Simulation summary

## tetragonal HfFePd6 (P4/mmm, #123), -2.4% equibiaxial strain in (001)
r²SCAN+rVV10 results
electronic DOS in a window of about ±0.2 eV centered on the Fermi energy: 0.362 states/eV per atom
spin polarisation of the electronic states near the Fermi level: -11.58 %
maximum local spin moment: 3.631 μB
orbital magnetic moment of the most magnetic element: 0.051 μB
strain-induced change in total energy: 14.31 meV atom⁻¹
mean in-plane stress (negative in compression): -6.644 GPa

## Mo3Rh (Pm-3n)
HSEsol results
electronic DOS in a window of about ±0.2 eV centered on the Fermi energy: 0.746 states/eV per atom

## tetragonal AgTaF6 (P4_2/mcm, #132)
DFT (PBEsol) results
lattice parameter a: 5.011 Å
c-axis lattice parameter: 9.419 Å
D_calc: 5.656 g cm⁻³
average nearest-neighbor distance: 1.972 Å
expt.: a = 4.995 Å (single crystal, single-crystal X-ray diffraction)

## tetragonal Mg2Pt9Ru (P4/mmm, #123)
DFT (r2SCAN) results
incompressibility: 229 GPa

## tetragonal Cs3FeSe4 (I4/mmm, #139)
vdW-DF-C09 results
remark: not the ground state
electronic DOS in a window of about ±0.2 eV centered on the Fermi energy: 0.771 states/eV per atom
spin polarisation of the electronic states near the Fermi level: -27.87 %
maximum local spin moment: 2.904 μB

## tetragonal LiCdBN2 (I-4m2, #119)
DFT (PBEsol) results
Debye temperature derived from elastic moduli: 317.7 K

## In5N2P2Sb (I-4m2)
mBEEF results
remark: doubtful: it includes the strain energy of another functional's geometry
E_f: 0.05 eV per atom

## trigonal Rh3Zn2Sb (P-3m1, #164)
DFT (PBEsol) results
calculated bandgap: 0.00 eV

## C6H12Cl2HgN4S3 (P-1)
rVV10 results
remark: doubtful: the cell isn't fully relaxed
hole conductivity effective mass (directional harmonic mean): 4.655 mₑ

## triclinic C10H6O2 (P-1, #2)
r²SCAN+D3(BJ) results
hole conductivity effective mass (directional harmonic mean): 1.633 mₑ

## tetragonal Sb2Te3 (I4_1md, #109), in the unit cell of In2Te3
DFT (r2SCAN) results
median optical excitation energy: 1.754 eV

## tetragonal HoAs2O4I (P4/mmm, #123)
MACE-MPA-0 (machine-learned potential) results
lowest ω_opt(Γ) (< 0 if imaginary): -228.7 cm⁻¹

## tetragonal SiGeO4 (I-4, #82)
DFT (r2SCAN) results
remark: doubtful: two programs disagree under PBEsol
ν_VRH: 0.148

## Ga3AlO6 (Cmc21)
DFT (PBEsol) results
me*: 0.27 mₑ

## trigonal BaSrCo4O8 (P-31m, #162)
DFT (PBEsol) results
remark: not the ground state
magnetic moment per atom: 0.44 μ_B/atom

## orthorhombic SrIr2B2 (Fddd, #70), +1.5% equibiaxial strain in (001)
PET-OMAD-S (machine-learned potential) results
strain-induced change in total energy: 4.868 meV atom⁻¹
mean in-plane stress (negative in compression): 2.785 GPa

## triclinic AgC2Se2O6F6 (P-1, #2)
r²SCAN+D3(BJ) results
volume: 14.7 Å³ per atom

## Mo3Re5 (P4/mmm)
DFT (PBEsol) results
D_calc: 17.00 g cm⁻³
average nearest-neighbor distance: 2.681 Å
lattice parameter a: 3.098 Å
c-axis lattice parameter: 12.41 Å
mean distance between the Re site and its first-shell neighbors: 2.840 Å

## trigonal Cr2Al (P-3m1, #164), UUD spin structure
OFR2 results
magnetic moment per atom: 0.00 μ_B/atom

## Mg2Pb2S2TeSe (Pm)
DFT (PBEsol) results
me*: 0.53 mₑ

## monoclinic C5H8N4O4 (Cc, #9), at 2 GPa
r²SCAN+D4 results
calculated lowest direct band-gap energy E_dir: 3.652 eV

## tetragonal KHBr2 (I4/mcm, #140)
rSCAN results
me*: 0.35 mₑ

## tetragonal Ti5Mo4Al (P4/mmm, #123)
DFT (PBEsol) results
electronic DOS in a window of about ±0.2 eV centered on the Fermi energy: 1.334 states/eV per atom

## tetragonal Y2AuPd3 (P4mm, #99), under uniaxial strain of +1.5% in the [100] direction
DFT (r2SCAN) results
remark: doubtful
electronic DOS in a window of about ±0.2 eV centered on the Fermi energy: 0.387 states/eV per atom

## tetragonal PdIn2 (I4/mcm, #140)
DFT-LDA results
remark: doubtful
electronic DOS in a window of about ±0.2 eV centered on the Fermi energy: 0.379 states/eV per atom

## trigonal Ca2Al2Te5 (P-3m1, #164), -1.6% equibiaxial strain in (0001)
HSE06+D3 results
εzz (z normal to the (0001) plane): 1.055 %

## Nb2Mo5Co (Pmmm)
PET-OMat-S (machine-learned potential) results
incompressibility: 215 GPa

## monoclinic Rb2K2AgAuSb2 (Pm, #6)
hybrid DFT (HSE06) results
D_calc: 4.520 g cm⁻³
average nearest-neighbor distance: 3.168 Å
lattice parameter a: 6.800 Å
b lattice parameter: 13.15 Å
c-axis lattice parameter: 6.798 Å
conventional unit cell angle β: 105.5 °

## C9H5N (P-1), at 4 GPa
rVV10 results
hole conductivity effective mass (directional harmonic mean): 2.156 mₑ

## trigonal ZnBiP (P3m1, #156)
rVV10 results
electronic DOS in a window of about ±0.2 eV centered on the Fermi energy: 0.407 states/eV per atom
avg. Fermi velocity vF: 7.592 10⁵ m/s

## orthorhombic Cs2UO4 (Cmmm, #65)
DD-r²SCANH results
calculated bandgap: 6.02 eV

## trigonal InAlPAs (P3m1, #156), under uniaxial strain of +3% in the [1-100] direction
DFT (r2SCAN) results
me*: 0.15 mₑ